{"formula": "Ti3Ni2", "sg": "Pmmm", "case": "(001) slab, spin polarisation off", "xc": "r²SCAN", "surface energy σ [J m⁻²]": 2.0}
{"formula": "Mg2CdZnS4", "sg": "I-42m", "case": "(102) surface", "xc": "r²SCAN", "r2SCAN molecular adsorption energy of H2 [eV]": -0.15}
{"formula": "Fe32O35", "sg": "P1", "xc": "r²SCAN+U", "bulk modulus B [GPa]": 159}
{"formula": "LaAg(CO3)2", "sg": "C2/c", "xc": "HSE", "theoretical energy band gap [eV]": 4.9}
{"formula": "In2Hf5N3", "sg": "R-3m", "case": "neutral N monovacancy (V_N)", "xc": "r²SCAN", "change in net spin moment caused by a single vacancy [μ_B]": 0.00}
{"formula": "BaPdF4", "sg": "I4/mcm", "xc": "HSE", "magnetic moment [μB/atom]": 0.0}
{"formula": "AgBiTe2", "sg": "R-3m", "xc": "r²SCAN+rVV10", "E_f [eV/atom]": -0.2}
{"formula": "Ta3Te2", "sg": "P-4m2", "xc": "r²SCAN+D4", "density [g/cm^3]": 10.90, "Fermi-level density of states [per eV per atom]": 0.59}
{"formula": "MgNi3P2", "sg": "C2/m", "xc": "GGA-PBEsol", "average surface energy γ_avg of the Wulff particle [J m⁻²]": 1.354, "surface area fraction of the dominant form on the equilibrium crystal shape [%]": 40, "flatness of the equilibrium crystal shape": 1.02, "elongation of the Wulff shape": 1.05, "Wulff crystal sphericity": 0.92, "formation energy of a 5 nm nanoparticle [eV/atom]": -0.509}
{"formula": "CuZn2GaTe4", "sg": "I-42m", "case": "Li at the Zn position (Li_Zn)", "xc": "a hydrogen-like model (on r²SCAN's band mass)", "remark": "a hydrogen-like estimate", "ionisation energy of the defect's deepest level with respect to the closer band edge [eV]": 0.04, "dopant acceptor level above the VBM [eV]": 0.04}
{"formula": "Ba2MoO3F4", "sg": "Cc", "xc": "HSE", "theoretical lowest direct bandgap [eV]": 4.70}
{"formula": "BaBeSiO4", "sg": "Cm", "xc": "r²SCAN", "magnetic moment [μB/atom]": 0.0}
{"formula": "HfTaV4", "sg": "F-43m", "case": "(311) slab", "xc": "BEEF-vdW, on RPBE's structures", "BEEF-vdW-computed energy of adsorption for CO [eV]": -3.32}
{"formula": "BaVWO6", "sg": "C2/c", "xc": "r²SCAN+U", "density [g/cm^3]": 5.87, "E_compound − E_competing phases [meV per atom]": 48}
{"formula": "Cr2B3", "sg": "Cmcm", "case": "spin polarisation off", "xc": "r²SCAN", "atomic volume [Å³ per atom]": 8, "experiment": "Cr2B3 (Cmcm): volume 8.10 Å³/atom (diffraction)"}
{"formula": "Ag2CdSiTe2Se2", "sg": "C2", "xc": "r²SCAN+rVV10", "density [g/cm^3]": 5.68, "E_compound − E_competing phases [meV per atom]": 57, "energy of cohesion [eV/atom]": 3.15}